Ag3Sb (Pmm2, No. 25) / optB88-vdW / density of states within about 0.2 eV of the Fermi level 0.309 states/eV per atom / mean Fermi velocity 8.988 10⁵ m/s
diamond cubic Si / HSE06 hybrid DFT / theoretical smallest direct gap 3.369 eV [lab value: smallest direct gap 3.4 eV (300 K)]
Ga2InYN4 (P2/m, No. 10) / WC (remark: doubtful: the gap is so narrow that the bands may be crossed or inverted) / theoretical band gap 0.1 eV
cubic perovskite BaGeO3, 8 GPa / DFT-LDA / volume 11 Å³ per atom
Sn2AgMg2 (I41/amd, No. 141), (100)-plane biaxial strain: +0.75% / GGA-PBEsol (remark: doubtful) / energy relative to the unstrained cell 0.876 meV/atom
Ti3C2Si (P63/mmc), +3% biaxial strain in the (0001) plane, other dimensions held / CHGNet 0.3.0 (machine-learned potential) / energy relative to the unstrained cell 24.91 meV/atom / mean in-plane stress, positive in tension 10.29 GPa
SnMgLi2Y2 (P3m1, No. 156), in the unit cell of Y2Ag2MgSn / GGA-PBEsol / theoretical band gap 0.0 eV
Al4Sb3P (P-43m, No. 215) / MACE-MPA-0 (machine-learned potential) / shear modulus (Hill average) 28.82 GPa / Young's modulus (Hill average) 74.20 GPa / elastic constant C11 84.27 GPa / elastic constant C12 45.06 GPa / elastic constant C44 37.32 GPa / Poisson's ratio (Hill average) 0.287
O2-CoLiO2 (P63mc, No. 186), (0001)-plane biaxial strain: -1.5% / GGA-PBEsol / lowest optical phonon at the zone centre (negative if imaginary) 72.50 cm⁻¹
Zn3CdO4 (P3m1, No. 156), (0001)-plane biaxial strain: +1.5% / GGA-PBE / volume 14 Å³ per atom
antiperovskite Sc3BPb / DFT-LDA / bulk modulus 89 GPa
TiBaO3 (Amm2, No. 38) / GGA-PBEsol / volume 13 Å³ per atom [lab value: volume 12.87 Å³/atom (diffraction)]
MgCdZnO3 (P3m1), +3% uniaxial strain along [0001] / GGA-PBE / energy relative to the unstrained cell 6.174 meV/atom / uniaxial stress, positive in tension 5.047 GPa
Ga2InP3 (P3m1, No. 156) / RPBE / volume 23 Å³ per atom
Mn8ErSi3 (C2/c, No. 15) / GGA-PBE / lattice constant a 6.327 Å / lattice constant b 13.87 Å / lattice constant c 7.504 Å / β of the conventional cell 112.8 °
TaNbO5 (P2/m), +2.25% shear strain between [001] and [010] / r2SCAN meta-GGA / hole mass (harmonic mean over directions) 1.727 m_e / energy relative to the unstrained cell 0.695 meV/atom / shear stress 1.059 GPa
GaIn3TeSe3 (Pm, No. 6), (001)-plane biaxial strain: -1.5% / r2SCAN+D3(BJ) / lattice constant a 6.864 Å / lattice constant b 3.970 Å / lattice constant c 8.886 Å / density 5.540 g/cm³ / mean distance to the nearest neighbour 2.587 Å / shortest distance from Ga to its first shell of neighbours 2.469 Å
Fe6ScGe6 (P6/mmm, No. 191), spin-restricted / GGA-PBE / volume 13 Å³ per atom [lab value: Fe6ScGe6 (P6/mmm): volume 13.66 Å³/atom (diffraction)]
NbTaLi2O6 (C2, No. 5) / HSE06@PBE / theoretical band gap 5.8 eV
Ni3Pt3FeMn (P-4m2, No. 115), (001)-plane biaxial strain: +3% / r2SCAN meta-GGA / theoretical band gap 0.0 eV
SnCu2Co (Pmmn, No. 59) / GGA-PBEsol / volume 13 Å³ per atom
WS2, freestanding sheet, in the unit cell of WSe2 / GGA-PBE / mean distance to the nearest neighbour 2.451 Å / height between the outermost atoms 3.057 Å / mean distance from the S site to its 3 nearest neighbours 2.451 Å
Al3BN4 (Cmc21, No. 36) / PET-OMat-S+D3(BJ) (machine-learned potential) / energy of formation -1.3 eV per atom
SnPb6Te7 (R-3, No. 148) / GGA-PBEsol / energy of formation -0.4 eV per atom
NiMnBa2O6 (P4/mmm, No. 123) / PET-OMat-S (machine-learned potential) / volume 13 Å³ per atom
HfMo2N3 (P-6m2) / GGA-PBE / density of states within about 0.4 eV of the Fermi level 0.417 states/eV per atom / energy relative to the P-3m1 order 13.49 meV/atom
GeSi3O8 (P312, No. 149), P312 configuration, 50% heteroatomic pairs / MACE-MPA-0 (machine-learned potential) / energy of formation -2.7 eV per atom
cubic ZrN / GGA-PBE / density of states within about 0.4 eV of the Fermi level 0.311 states/eV per atom
TiMoS4 (P-6m2), -0.5% uniaxial strain along [1-100] / optB88-vdW (remark: doubtful) / density of states within about 0.2 eV of the Fermi level 0.175 states/eV per atom
Nb3TaC4 (C2/m, No. 12), 3 GPa / GGA-PBEsol / theoretical band gap 0.0 eV
Hf2Ge (I4/mcm, No. 140) / GGA-PBEsol / density of states within about 0.2 eV of the Fermi level 0.389 states/eV per atom
Hf2Ti2S4TeSe3, sheet, +0.75% uniaxial strain along a shortest lattice vector / DFT-LDA (remark: doubtful) / electron affinity 5.6 eV